{"compound": "FrCsAgScCl₆", "space_group": "F4̄3m, #216", "method": "r²SCAN+rVV10+SOC", "remark": "doubtful", "electron effective mass [m0]": 6.09}
{"compound": "MnFe₃Ag₂Al₆", "space_group": "I4mm, #107", "method": "r2SCAN", "remark": "doubtful", "V/N [Å³/atom]": 13.8}
{"compound": "Ruddlesden-Popper Ba₂ZrO₄", "system": "-3% biaxial strain in the (001) plane", "method": "SevenNet-l3i5+D3(BJ) (machine-learned potential)", "V/N [Å³/atom]": 16.5, "lab value": "unstrained Ba2ZrO4 (I4/mmm): volume 17.16 Å³/atom (diffraction)"}
{"compound": "K2NaLiZn2Te4", "space_group": "C222", "method": "r²SCANh", "calculated E_gap [eV]": 2.26}
{"compound": "MgCd₃TeS₃", "space_group": "Cm, #8", "method": "PET-MAD-S 1.6 (machine-learned potential)", "K_0 [GPa]": 53}
{"compound": "Mo2RuNi", "space_group": "Pmm2", "method": "optB86b-vdW", "calculated E_gap [eV]": 0.00}
{"compound": "Cu2InGaSe4", "space_group": "I-4", "system": "-1% uniaxial strain along [110]", "method": "r2SCAN", "remark": "without LO-TO splitting", "highest-frequency Γ mode without LO–TO splitting [cm⁻¹]": 234}
{"compound": "VMoP2", "space_group": "Imm2", "method": "optB88-vdW", "mean density of states in a window of roughly ±0.2 eV centred on E_F [states/eV per atom]": 0.563, "Fermi velocity averaged over the Fermi surface [10⁵ m/s]": 3.489}
{"compound": "NiAs-type AlAs", "space_group": "P63/mmc", "method": "GFN1-xTB (tight binding)", "remark": "doubtful: it relaxed to a cell whose proportions differ from the given one's by over 8%; without LO-TO splitting", "highest-frequency Γ mode without LO–TO splitting [cm⁻¹]": 282, "lab value": "AlAs (zinc blende, F-43m): highest zone-centre phonon 363 cm⁻¹ (Raman)"}
{"compound": "LuScCu₂O₂Te₂", "space_group": "P4mm, #99", "method": "DD-RSH-CAM", "calculated E_gap [eV]": 1.52}
{"compound": "Cs₃SeO₄H", "space_group": "P4̄3m, #215", "method": "SG4", "static k value": 7.6}
{"compound": "Hf₃TaAl₂C₂", "space_group": "P3m1, #156", "method": "HSE06", "calculated E_gap [eV]": 0.00}
{"compound": "LiAsN₂", "space_group": "I4̄2d, #122", "method": "r2SCAN", "V/N [Å³/atom]": 10.8}
{"compound": "Ta₃Rh", "space_group": "Pm3̄n, #223", "method": "r2SCAN", "mean density of states in a window of roughly ±0.2 eV centred on E_F [states/eV per atom]": 0.438}
{"compound": "CdPbP₂", "space_group": "I4̄2d, #122", "method": "LDA", "shear modulus (VRH average) [GPa]": 29.10, "Hill-averaged Young's modulus [GPa]": 75.46, "second-order elastic constant C11 [GPa]": 86.53, "second-order elastic constant C12 [GPa]": 49.95, "second-order elastic constant C13 [GPa]": 49.27, "second-order elastic constant C33 [GPa]": 86.48}
{"compound": "SnSi₁₁", "space_group": "P4̄m2, #115", "method": "GFN1-xTB (tight binding)", "K_0 [GPa]": 82}
{"compound": "CrCu₅", "space_group": "Cmmm, #65", "method": "r2SCAN", "remark": "not the ground state", "longitudinal wave velocity of the polycrystalline aggregate [km/s]": 5.030, "polycrystalline transverse sound velocity [km/s]": 2.511, "θ_D from elastic constants [K]": 365.2}
{"compound": "Pd₆In₃Hf₂Ga", "space_group": "Cmmm, #65", "method": "r²SCAN+SOC", "V/N [Å³/atom]": 17.3}
{"compound": "Na₂Li₄PSb", "space_group": "Pmm2, #25", "method": "HSE06", "calculated lowest direct band-gap energy E_dir [eV]": 1.115}
{"compound": "Si₃As₄", "space_group": "P6₃/m, #176", "method": "PBE0", "V/N [Å³/atom]": 24.4}
{"compound": "Sc₂HfTe₄", "space_group": "Cmmm, #65", "method": "r2SCAN", "V/N [Å³/atom]": 28.1}
{"compound": "BaCaBiSbO₆", "space_group": "R3, #146", "method": "SOGGA11-X", "calculated E_gap [eV]": 5.21}
{"compound": "La2Cu", "space_group": "I4/mcm", "method": "HSEsol", "mean density of states in a window of roughly ±0.2 eV centred on E_F [states/eV per atom]": 0.956, "shear modulus (VRH average) [GPa]": 6.16, "Hill-averaged Young's modulus [GPa]": 17.56, "second-order elastic constant C11 [GPa]": 58.90, "second-order elastic constant C12 [GPa]": 46.99, "second-order elastic constant C13 [GPa]": 31.42}
{"compound": "Ga₂B₂N₂SbAs", "space_group": "Cm, #8", "method": "RPA@r²SCAN", "GaBNSb–GaBNAs mixing energy (P3m1 endmembers as reference) [meV per atom]": 21.20}
{"compound": "Fr₂CuCl₅", "space_group": "P4/mmm, #123", "method": "r2SCAN", "lowest zone-centre optic mode frequency (negative when imaginary) [cm⁻¹]": 38.86}
{"compound": "LaCuZnAl2", "space_group": "I-4m2", "method": "BLYP", "mean density of states in a window of roughly ±0.2 eV centred on E_F [states/eV per atom]": 0.472}
{"compound": "CoPSe", "space_group": "Pmn2₁, #31", "method": "PBEsol", "mean density of states in a window of roughly ±0.2 eV centred on E_F [states/eV per atom]": 0.090, "shear modulus (VRH average) [GPa]": 106.6, "Hill-averaged Young's modulus [GPa]": 260.8, "ν (Hill average)": 0.223, "longitudinal wave velocity of the polycrystalline aggregate [km/s]": 6.798, "polycrystalline transverse sound velocity [km/s]": 4.057}
{"compound": "FrK₂F₃", "space_group": "P3̄m1, #164", "system": "+1.2% uniaxial strain along [0001]", "method": "PBEsol", "lowest zone-centre optic mode frequency (negative when imaginary) [cm⁻¹]": 49.40, "mean electronic dielectric constant ε_∞": 2.299, "long-wavelength index of refraction (isotropic average)": 1.516, "linear birefringence (e-ray index minus o-ray index)": -0.036}
{"compound": "AgGePSe", "space_group": "R3m, #160", "method": "PBEsol", "V/N [Å³/atom]": 22.6}
{"compound": "GaAlSe₃", "space_group": "R32, #155", "system": "on the lattice of GaAlS3", "method": "HSE06", "calculated E_gap [eV]": 1.41}
{"compound": "MgIn₃", "space_group": "Pm3̄m, #221", "method": "SCAN", "mean density of states in a window of roughly ±0.2 eV centred on E_F [states/eV per atom]": 0.341, "Fermi velocity averaged over the Fermi surface [10⁵ m/s]": 13.73}
{"compound": "Sr₂SiO₄", "space_group": "P2₁/m, #11", "system": "at 4 GPa", "method": "rev-vdW-DF2", "calculated E_gap [eV]": 4.89}